Computed values

| formula | symmetry | system | measured | functional | remark | result |
|---|---|---|---|---|---|---|
| orthorhombic CsCuS | #63 | - | - | r²SCAN+rVV10 | - | calculated band-gap energy 1.8 eV |
| TaBr2F2 | Cmmm | - | - | rev-vdW-DF2 | - | E_f -2.0 eV/atom |
| Cs3GaWO6 | Cmc21 | - | - | DFT-r2SCAN | - | mass per unit volume 5.20 g/cm³; decomposition energy (negative if stable) 24 meV/atom; E_coh 4.93 eV/atom |
| trigonal Nb3C2S2 | #164 | - | - | DFT-r2SCAN | - | average volume per atom 15 Å³/atom |
| AgScS2 | P63mc | - | - | r²SCAN+rVV10 | - | mass per unit volume 4.72 g/cm³; decomposition energy (negative if stable) 13 meV/atom; E_coh 4.81 eV/atom |
| rhombohedral Al2S3 | #167 | - | Al2S3 (P61): formation enthalpy -724 kJ/mol (single crystal, 298 K) | r²SCAN+rVV10 | - | E_f -1.2 eV/atom |
| orthorhombic PdS2 | Pbca | - | - | DFT-r2SCAN | - | static dielectric constant κ 12 |
| triclinic CsPHF5 | #1 | - | - | DFT-r2SCAN | - | E_f -2.6 eV/atom |
| cubic CaB6 | #221 | - | volume 10.17 Å³/atom (diffraction) | DFT-r2SCAN | - | average volume per atom 10 Å³/atom |
| BaMgGa | P4/nmm | - | - | DFT-PBEsol | - | smallest principal plasma frequency 1.19 eV; ωp (maximum over directions) 3.62 eV; √⟨v_F²⟩ 3.42 10⁵ m/s; product of bulk resistivity and electron mean free path 20.1 10⁻¹⁶ Ω m²; resistivity times electron mean free path along the axis where the product is smallest 14.5 10⁻¹⁶ Ω m²; resistivity–mean free path product along the least favorable axis 94.4 10⁻¹⁶ Ω m² |
| monoclinic MgBeS4 | #14 | - | - | DFT-r2SCAN | - | mass per unit volume 2.71 g/cm³; decomposition energy (negative if stable) 191 meV/atom; E_coh 3.66 eV/atom |
| trigonal Li3Tc2Si4 | #164 | - | - | DFT-PBEsol | - | average volume per atom 13 Å³/atom |
| Be2(BO3)(ClO2) | C2 | - | - | r²SCAN+rVV10 | without LO-TO splitting | maximum zone-center phonon frequency (no LO-TO splitting) 1314 1/cm |
| monoclinic SbOCl | #12 | - | - | a fit to the RPA's screening (on r²SCAN's bands) | - | range-separation parameter μ 1.27 Å⁻¹ |
| rhombohedral NaAsF6 | #148 | - | - | HSE06, on the structure from r²SCAN+rVV10, of the electrons alone, at long wavelengths | - | refractive index n (HSE06) 1.368; birefringence Δn calculated with HSE06 0.004 |
| triclinic RbHgGeF6 | #2 | - | - | DFT-HSE06 | - | static dielectric constant κ 6 |
| Sr5Tl3 | I4/mcm | - | - | r²SCAN+rVV10 | - | average volume per atom 38 Å³/atom |
| cubic YAuPb | #216 | - | - | DFT-PBE | - | E_f -0.7 eV/atom |
| tetragonal SrIrSi | #129 | - | - | DFT-r2SCAN | - | calculated band-gap energy 0.0 eV |
| LiBiOS | P4/nmm | - | - | r²SCAN+D4 | - | net magnetization 0.0 μB/atom |
| orthorhombic TiMoB4 | #71 | - | - | DFT-PBEsol | - | lowest optical phonon frequency at Γ 223 1/cm; ω_max(Γ) without LO-TO splitting 888 1/cm; RMS phonon frequency 553 1/cm |
| spinel CdSc2Se4 | - | - | - | DFT-r2SCAN | - | electronic dielectric permittivity εel (r2SCAN meta-GGA) 7.62 |
| MgZnSn2O6 | R3 | - | - | DFT-HSE06 | - | net magnetization 0.0 μB/atom |
| rhombohedral Ag3HS2 | #166 | - | - | G0W0@r²SCAN | - | min. Eg^dir (G0W0, r2SCAN start) 2.88 eV; difference between the direct and fundamental band gaps (G0W0 from r2SCAN) 0.21 eV |
| trigonal Pb3AsSe2 | #164 | - | - | DFT-r2SCAN | - | E_f -0.4 eV/atom |
| cubic CuBe | #198 | - | - | DFT-PBEsol | - | logarithmically averaged phonon energy ħω_log 22.3 meV; London magnetic penetration depth of the defect-free crystal 37 nm; superconducting coherence length in the clean limit 132 nm; relative width of the superconducting gap distribution on the Fermi surface 63 %; λep⟨(ħω)²⟩ 774 meV² |
| tetragonal NiMnN | #123 | - | - | PBEsol, Reuss's bound at 300 K | - | PBEsol Reuss bulk modulus KR at 300 K 220 GPa |
| monoclinic Ca2Pt2Al | #15 | wavelength: 633, thickness: 10 | - | PBEsol, from the optical spectrum | - | plasma frequency ωp of the free electrons 2.65 eV |
| orthorhombic Cs2LiVO4 | #36 | - | - | DFT-r2SCAN | - | electronic dielectric permittivity εel (r2SCAN meta-GGA) 2.95 |
| orthorhombic Li3Au(OH)2 | #59 | - | - | r²SCAN+D4 | - | net magnetization 0.0 μB/atom |
| KAuTe | Pmma | - | - | BEEF-vdW | - | net magnetization 0.0 μB/atom |
| NaNbO3 | R3m | - | NaNbO3 (Pbcm): volume 11.89 Å³/atom (diffraction) | DFT-r2SCAN | - | average volume per atom 12 Å³/atom |